DFT results

Q: What does DFT (PBE) give for LiNaSe (F4̄3m, No. 216) (-2.25% biaxial strain in the (001) plane, other dimensions held)?
A: The lowest optical phonon at the zone centre (negative if imaginary) is 202.5 cm⁻¹ and the mean electronic relative permittivity is 4.072.

Experiment gives unstrained ZnO (P63mc) a volume of 11.90 Å³/atom (298 K, diffraction).
Task: estimate the rigid-ion Morse (force field) result for B3 zinc oxide (-0.8% uniaxial strain along [111]).
Answer: volume 11.6 Å³ per atom

Q: What does MACE-MPA-0 (machine-learned potential) give for lanthanum scandate (P2/m, No. 10) (remark: without LO-TO splitting)?
A: The top optical phonon is 551 cm⁻¹.

Task: estimate the DFT (PBE) result for GeN₂Sn (I4̄2d, No. 122) (remark: doubtful).
Answer: density of states within about 0.2 eV of the Fermi level 0.027 states/eV per atom

Q: What does DFT (PBEsol) give for BKSe₂ (Cm, No. 8) (at 5 GPa)?
A: The volume is 20.9 Å³ per atom.

Q: What does DFT (PBE) give for a sheet of HfSTe (+0.5% biaxial strain in its plane)?
A: The lowest optical phonon at the zone centre (negative if imaginary) is 85.45 cm⁻¹.

When unstrained CrSi2 (P6422) is measured, the highest zone-centre phonon is 456 cm⁻¹ (single crystal, 295 K, circularly polarised Raman).
Task: estimate the PET-MAD-S 1.6 (machine-learned potential) result for hexagonal chromium disilicide (+1.2% uniaxial strain along [0001]) (remark: without LO-TO splitting).
Answer: top optical phonon 460 cm⁻¹

Q: What does revPBE give for CdMgTe₂ (P3m1, No. 156)?
A: The mean electron mass is 0.12 electron masses.

Q: What does DFT (PBE) give for a sheet of HfS₄Zr (+3.6% uniaxial strain along a shortest lattice vector)?
A: The transverse strain in the plane is -0.695 %.

In experiments on Si3N4 (β, P63/m) at ambient pressure, the static permittivity is 7.9 (ceramic, 298 K).
Task: estimate the DFT (PBEsol) result for β-Si3N4 (P63/m) (at 2.5 GPa).
Answer: static permittivity 8.2

Task: estimate the MACE-MPA-0 (machine-learned potential) result for AgInTeSe (I212121).
Answer: energy of formation -0.37 eV per atom

Q: What does rev-vdW-DF2 give for ScGe2SbTe5 (P3m1)?
A: The volume is 29.2 Å³ per atom.